Benchmark for SrCuTeF (P4/nmm)

Lattice constant c
- calculated, r2SCAN meta-GGA: 9.202 Å
- calculated, DFT (PBEsol): 9.053 Å
- measured: 9.2 Å (diffraction cell quoted from ICSD entry 183708)

Lattice constant a
- calculated, DFT (PBEsol): 4.202 Å
- calculated, r2SCAN meta-GGA: 4.24 Å
- measured: 4.247 Å (diffraction cell quoted from ICSD entry 183708)